Computed values

- Zn5S3Se2 in R3m, No. 160, uniaxial strain ∥ [0001]: -0.75%: vdW-DF2 volume 22.6 Å³ per atom
- Bi2GeN2O2 in P-3m1, No. 164: SCAN volume 17.3 Å³ per atom
- AgAu4SbSn2 in Pmm2, No. 25: SG4 volume 20.3 Å³ per atom
- SrAgGe3 in I4mm, No. 107: PET-OMAD-S (machine-learned potential) volume 21.4 Å³ per atom
- TaNb6WC4 in P3m1, No. 156, at 2 GPa: PET-OMat-S (machine-learned potential) volume 13.9 Å³ per atom
- Sr2YNbO6 in P21/c, at 8 GPa: CHGNet 0.3.0 (machine-learned potential) volume 13.8 Å³ per atom; vs experimental value: Sr2YNbO6 (P21/c) at ambient pressure: volume = 14.05 Å³/atom (293 K, diffraction)
- La3Ag2NiGa2Sn in Ima2, No. 46: MACE-MPA-0 (machine-learned potential) volume 23.5 Å³ per atom
- Co3Pd in P-6m2: EAM (force field) volume 12.2 Å³ per atom
- Ta5Cr4 in I4/mmm: PBEsol volume 14.8 Å³ per atom
- IrTi7 in I4/mmm: SevenNet-l3i5 (machine-learned potential) (remark: doubtful: it relaxed to a cell whose proportions differ from the given one's by over 8%) volume 16.6 Å³ per atom
- Cs2Na2ZrSe4 in C222, No. 21: PBEsol volume 36.4 Å³ per atom
- FeNiF6 in R-3, No. 148: PBEsol volume 11.8 Å³ per atom
- RuMoN2 in R-3m, No. 166: PBEsol volume 9.6 Å³ per atom
- K2AgYb3S6 in C2/m: PBEsol volume 22.7 Å³ per atom
- HfZr2Co9 in R-3m, +1% biaxial strain in the (0001) plane: PBEsol volume 12.6 Å³ per atom
- HfZr2NbS8 in C222, No. 21: MACE-MPA-0 (machine-learned potential) volume 22.9 Å³ per atom
- C2F6Br5SeTa in Cmc21, No. 36: PET-MAD-S 1.6+D3(BJ) (machine-learned potential) volume 23.3 Å³ per atom
- Pt4NiCu5 in P4/mmm, No. 123: PET-OMat-S (machine-learned potential) volume 13.3 Å³ per atom
- PtCu15 in P-6m2: PBEsol volume 11.6 Å³ per atom
- Mg3Ru2In2 in R-3m, No. 166: MACE-MPA-0 (machine-learned potential) volume 18.4 Å³ per atom
- Nb5W4Cr in P4/mmm, No. 123: r2SCAN+rVV10 volume 16.3 Å³ per atom
- ZrTiSi in Pnma, No. 62: PBEsol volume 17.2 Å³ per atom
- Ga4AlInN6 in R3, No. 146, biaxial ε_∥ = -1%, (11-20) plane: SevenNet-0 (machine-learned potential) volume 12.0 Å³ per atom
- NaTi2O4 in Pnma: WC volume 10.4 Å³ per atom; vs experimental value: volume = 10.51 Å³/atom (diffraction)